First-principles data

When MgCd2SeTe2 (P3m1) is calculated with GW (G₀W₀@PBE), the calculated energy band gap is 1.63 eV. When ordered Sc1.5Ga0.5YN3 (R3) is calculated with PBEsol, the calculated energy band gap is 0.95 eV. We ran revTPSS on RbYCdN2 (Ima2) and found that its calculated energy band gap is 0.36 eV. When ordered In0.5Ga0.5Sb (Pmc21) is calculated with LAK (remark: doubtful: so small a gap may close between the k-points), the calculated energy band gap is 0.04 eV. When In0.5Ga0.5Sb (alloy, F-43m) is measured, the band gap is 0.43 eV. When yttrium(III) fluoride (YF3) (P-3m1) (at 12 GPa) is calculated with LDA, the calculated energy band gap is 7.55 eV. We ran GLLB-SC on Mo2S2SeTe (P3m1) (+3% biaxial strain in the (0001) plane) and found that its calculated energy band gap is 0.17 eV. When Nb2VCN2 (P-3m1) is calculated with LDA, the calculated energy band gap is 0.00 eV. We ran PBE on barium dioxide (BaO2) (Pnma) (at 4.5 GPa) and found that its calculated energy band gap is 3.71 eV. We ran LDA on LaGeGa (I-4m2) and found that its calculated energy band gap is 0.00 eV. We ran GW (G₀W₀@PBEsol) on magnesium hafnate (MgHfO3) (P4mm) and found that its calculated energy band gap is 3.52 eV. When MgSnO3 (Pm-3m) is calculated with WC, the calculated energy band gap is 0.85 eV. In the lab, MgSnO3 (phase not stated) shows an optical gap of 3.38 eV (film, direct allowed, spray-deposited from 1:1 Mg:Sn solution, annealed at 500 C, Tauc plot). We ran revPBE on IrSn4 (Ccce) (+1.5% biaxial strain in the (001) plane, other dimensions held) and found that its calculated energy band gap is 0.00 eV. As measured, unstrained IrSn4 (I41/acd) has a band gap of 0 eV (a metal, no gap). We ran optB88-vdW on BaPbNb2O6 (P4/mmm) and found that its calculated energy band gap is 0.00 eV. We ran PW91 on Pb2ZrSnO6 (R3m) and found that its calculated energy band gap is 2.76 eV. We ran HSE06 on PbCdSSe (P4/mmm) and found that its calculated energy band gap is 0.00 eV. We ran PBEsol on an isolated sheet of WSSe (-1.5% biaxial strain in its plane) and found that its calculated energy band gap is 1.73 eV.